DFT results

According to rev-vdW-DF2, rhombohedral Br3Cr ((0001) in-plane biaxial strain of -0.5%) has a lattice parameter a of 6.290 angstrom, a unit cell dimension c of 18.26 angstrom, a theoretical density of 4.644 g/cm3, a mean distance to the closest neighbouring atom of 2.500 angstrom, a minimum first-shell distance around Cr of 2.500 angstrom and a maximum distance from Cr to its first-shell neighbors of 2.501 angstrom. Measurements on unstrained Br3Cr (hexagonal, R-3) find a density of 4.68 g/cm³ (298 K). Measurements on unstrained Br3Cr (rhombohedral BiI3 type, R-3) find a = 6.302, c = 18.332 Å (300 K, hexagonal setting, powder diffraction).
According to DFT (LDA), In4Ga2P3As3 [Cm] (-1.5% uniaxial strain along [001]) (remark: doubtful: the gap is so narrow that the bands may be crossed or inverted) has a theoretical bandgap of 0.12 eV.
According to DFT-PBEsol, monoclinic ordered Hf0.5Ti0.5Si [No. 11] (uniaxially strained by -1.6% along [001]) has a mean atomic volume of 15.6 Å3/atom.
According to rev-vdW-DF2, trigonal HfPdTe4 [No. 164] has a mean atomic volume of 27.6 Å3/atom.
At the SevenNet-l3i5 (machine-learned potential) level, a sheet of In2TeSe (+2% uniaxial strain in its plane, at right angles to a shortest lattice vector) shows a strain energy of 1.581 meV per atom and a 2D uniaxial stress σ (positive in tension) of 0.662 N/m.
According to DFT-r2SCAN, CdVFeO4 [Pnma] has a largest local magnetic moment (spin contribution) of 4.080 μB.
At the GW (G0W0@PBE) level, tetragonal BaCaO6Ti2 [No. 107] shows a theoretical lowest direct band-gap energy E_dir of 3.808 eV.
At the r2SCAN+SOC level, a two-dimensional structure of CrMoO6 shows a theoretical lowest direct band-gap energy E_dir of 1.817 eV.
At the MACE-MPA-0 (machine-learned potential) level, cubic CuI6K2Sb [No. 225] shows a mean atomic volume of 40.7 Å3/atom.
At the DFT-PBEsol level, BaCaAu2Si2 [Pmm2] (-4.5% uniaxial strain along [001], other dimensions held) (remark: doubtful) shows a strain energy of 22.34 meV per atom.
At the vdW-DF-cx level, tetragonal InO6Pb2Ta [No. 123] (remark: doubtful) shows a m_h* (harmonic average over directions) of 0.668 m_0.
At the DFT-r2SCAN level, monoclinic ordered Si0.5Ge0.5 [No. 8] shows a mean atomic volume of 21.5 Å3/atom.
According to DFT (LDA), hexagonal ordered Hg0.5Zn0.5Se [No. 186] has an E_form of -0.41 eV/atom.
At the DFT-PBE level, orthorhombic O4TaV [No. 65] ((100) in-plane biaxial strain of +0.5%) shows a mean atomic volume of 11.4 Å3/atom.
At the PBE+D3(BJ) level, SnSiO4 [C2] (-2.4% biaxial strain in the (010) plane) shows a ⟨σ_∥⟩ (tension positive) of -1.227 GPa.
According to DFT-PBE, SiGeO2S2 [Cmmm] has an E_form of -0.77 eV/atom.